First-principles data

Q: What does DFT (PBEsol) give for Os2KO6 (Fd-3m, cubic)?
A: The cell parameter a is 10.092 Å.
Experimentally, it has a = 10.099 Å (β-pyrochlore).

Task: estimate the DFT (PBEsol) result for kyawthuite (BiSbO4) (C2/c).
Answer: high-frequency dielectric constant 5.63

Q: What does RPA give for Heusler GaNbNi2 (single point on the r2SCAN geometry)?
A: The ΔHf is -0.36 eV per atom.

Task: estimate the hybrid DFT (HSE06) result for monoclinic W2LuKO8 (remark: the highest polar mode's).
Answer: zone-center transverse-optic mode frequency ωTO 951 1/cm

Task: estimate the AM05 result for BeAlSiO4(OH) (P21/c).
Answer: cell parameter a 4.646 Å, cell length b 14.393 Å, unit cell dimension c 4.801 Å and angle between the a and c axes 100.28 °
As measured, BeAlSiO4(OH) (P21/c) has c = 4.633 Å (euclase, monoclinic, single crystal, 300 K, P21/a setting, single-crystal XRD, on the paper's own axes).

Task: estimate the HSEsol result for SrMg3SiN4 (I41/a).
Answer: cell parameter a 11.438 Å and unit cell dimension c 13.452 Å
In the lab, SrMg3SiN4 (I41/a) shows a = 11.495, c = 13.512 Å (293 K, diffraction).

Task: estimate the optB86b-vdW result for marcasite-type RuSb2.
Answer: atomic volume 21.5 Å3/atom
Experiment gives it a volume of 21.05 Å³/atom (diffraction).

Q: What does rev-vdW-DF2 give for β-FeSi2?
A: The magnetic moment is 0.00 μB/atom.

Q: What does DFT (r2SCAN) give for NdFeO3 (Pnma) (remark: 4f moments left out)?
A: The site-resolved spin magnetic moment of Fe is 3.80 Bohr magnetons.
Experiment gives it an ordered moment of 4.6 μB (orthorhombic perovskite, for Fe, neutron diffraction).

Q: What does LC-ωPBE give for NaSb (P21/c, monoclinic) (using the r2SCAN-rVV10 relaxed structure)?
A: The calculated Eg (direct) is 5.13 eV.
Experimentally, it has a band gap of 0.82 eV.

Task: estimate the hybrid DFT (HSE06) result for ZnNa2Ge2Se6 (I4/mcm, tetragonal).
Answer: cell parameter a 7.927 Å and unit cell dimension c 18.948 Å
Experiment gives it a = 7.757, c = 18.734 Å (293 K, diffraction).

Q: What does DFT (PBE) give for cubic SnCsCl3 (Pm-3m, cubic)?
A: The cell parameter a is 5.631 Å.
Experiment gives it a = 5.589 Å (powder XRD).

Task: estimate the MS2 result for TiFe (Pm-3m).
Answer: shear modulus of a randomly oriented polycrystal 133 GPa, Young's modulus of a randomly oriented polycrystal 329 GPa, ν_iso 0.232, elastic stiffness c11 421 GPa, elastic stiffness c12 96.7 GPa and elastic stiffness c13 96.7 GPa
When it is measured, the C11 is 310 GPa (B2 (CsCl type), ultrasonic resonance and velocity) and the C12 is 86 GPa (B2 (CsCl type), ultrasonic resonance and velocity).

Q: What does DFT (PBE) give for CsCeCdSe3 (Cmcm)?
A: The ΔHf is -1.36 eV per atom.

Task: estimate the HSE06, corrected for spin-orbit coupling result for FeLa4Sb2Se10 (Pbcm, orthorhombic).
Answer: ΔHf -1.50 eV per atom

Q: What does BEEF-vdW give for rock-salt HfN?
A: The bulk modulus K is 269 GPa.
In the lab, it shows a bulk modulus of 306 GPa (rock salt, from single-crystal elastic constants).

Q: What does r²SCAN+D4 give for marokite (Mn2CaO4)?
A: The calculated band gap is 1.94 eV.

Task: estimate the DFT (LDA) result for Mg10Si3O18H4 (Pnn2, orthorhombic).
Answer: bulk modulus K 158 GPa
Measurements on Mg10Si3O18H4 (superhydrous B, Pnnm) find a bulk modulus of 153.83 GPa (Hill average of single-crystal elastic constants).

Task: estimate the hybrid DFT (HSE06) result for CuBaB2O5 (C2, monoclinic) (geometry optimized at the r²SCAN-D4 level) (remark: on the structure from r²SCAN+D4, of the electrons alone, at long wavelengths).
Answer: refractive index 1.72 and optical anisotropy Δn 0.179

Q: What does DFT (r2SCAN) give for TlAsS2 (P21/c, monoclinic)?
A: The cohesive energy is 3.05 eV per atom.

Task: estimate the optB86b-vdW result for InN.
Answer: cell parameter a 3.556 Å and unit cell dimension c 5.753 Å
When InN (P63mc) is measured, a = 3.548, c = 5.703 Å.

Q: What does BLYP give for tetragonal NaBH4 (P42/nmc, tetragonal)?
A: The shear modulus of a randomly oriented polycrystal is 7.25 GPa, the Young's modulus of a randomly oriented polycrystal is 19.0 GPa and the ν_iso is 0.312.

Task: estimate the HSE06+D3 result for brownmillerite Fe2Ca2O5.
Answer: site-resolved spin magnetic moment of Fe 3.92 Bohr magnetons
As measured, it has an ordered moment of 4.5 μB (for Fe, 4.2 K).

Task: estimate the DFT (LDA) result for Ti3Na2O7 (P21/m, monoclinic) (remark: the highest of several in any direction).
Answer: Γ-point LO phonon wavenumber 958 1/cm

Task: estimate the revPBE result for La3S4 (I-43d, cubic).
Answer: bulk modulus K 66 GPa
As measured, La3S4 (I-43d) has a bulk modulus of 74 GPa.

Q: What does rev-vdW-DF2 give for GaAs?
A: The elastic stiffness c33 is 101 GPa, the elastic stiffness c44 is 52.5 GPa and the elastic stiffness c66 is 52.5 GPa.
In the lab, it shows a C44 of 59.4 GPa (zinc blende).

Q: What does vdW-DF2 give for MnI2 (P-3m1)?
A: The calculated Eg (direct) is 1.54 eV.
Experimentally, MnI2 (P-3m1) has a band gap of 4.4 eV (film, 1 layer, scanning tunnelling microscopy and spectroscopy).

Q: What does B3LYP give for B2 LuIr (Pm-3m)?
A: The magnetic moment is 0.07 μB/atom.

Task: estimate the DFT (r2SCAN) result for monazite-type SrSeO4.
Answer: atomic volume 14.6 Å3/atom
In the lab, it shows a volume of 14.52 Å³/atom (diffraction).

Q: What does SCAN give for Bi2ZnB2O7 (Pba2)?
A: The cell parameter a is 10.808 Å, the cell length b is 10.977 Å and the unit cell dimension c is 4.894 Å.
In experiments on Bi2ZnB2O7 (Pba2), a = 10.823, b = 11.016, c = 4.884 Å (293 K, diffraction, on the paper's own axes).

Q: What does r²SCAN, Reuss's bound, as under hydrostatic pressure give for dolomite CaMg(CO3)2 (R-3)?
A: The bulk modulus K is 96 GPa.
As measured, it has a bulk modulus of 94.1 GPa (dolomite, single crystal, high-pressure single-crystal X-ray diffraction).

Task: estimate the BEEF-vdW result for Cu2PbO2 (C2/c, monoclinic).
Answer: calculated Eg (direct) 0.96 eV
As measured, it has a band gap of 1.7 eV (powder, optical measurement).